Computed values

## UAu<sub>2</sub>Al<sub>2</sub> in #129
r²SCAN results
formation energy: -0.53 eV per atom

## As<sub>2</sub>S<sub>9</sub> in #20
r2SCAN+rVV10 results
formation energy: -0.01 eV per atom

## Re5RuN2 in P2/m
r²SCAN results
formation energy: -0.08 eV per atom

## Ge in C2/m
r2SCAN+rVV10 results
formation energy: 0.04 eV per atom

## Pa<sub>3</sub>ZrN<sub>4</sub> in #65
r²SCAN results
formation energy: -1.81 eV per atom

## Bi<sub>3</sub>CuO<sub>5</sub> in #11
r2SCAN+U+rVV10 results
formation energy: -1.15 eV per atom

## V<sub>2</sub>CN in #194
r²SCAN results
formation energy: -0.86 eV per atom

## NaBC7 in Pm
r²SCAN results
formation energy: -0.07 eV per atom

## Be<sub>3</sub>In<sub>2</sub>Si<sub>6</sub>O<sub>18</sub> in #192
r²SCAN results
formation energy: -2.82 eV per atom

## LiClO<sub>4</sub> in #62
r²SCAN results
formation energy: -0.65 eV per atom
lab value: formation enthalpy = -381 kJ/mol, or -0.6581 eV/atom (298.15 K, evaluated thermochemical table)

## Li4Ba2SrBi4 in Immm
r2SCAN+rVV10 results
formation energy: -0.95 eV per atom

## GeS<sub>2</sub> in #24
r2SCAN+rVV10 results
formation energy: -0.37 eV per atom
lab value: GeS2 (phase not stated): formation enthalpy = -125.4 kJ/mol (298 K)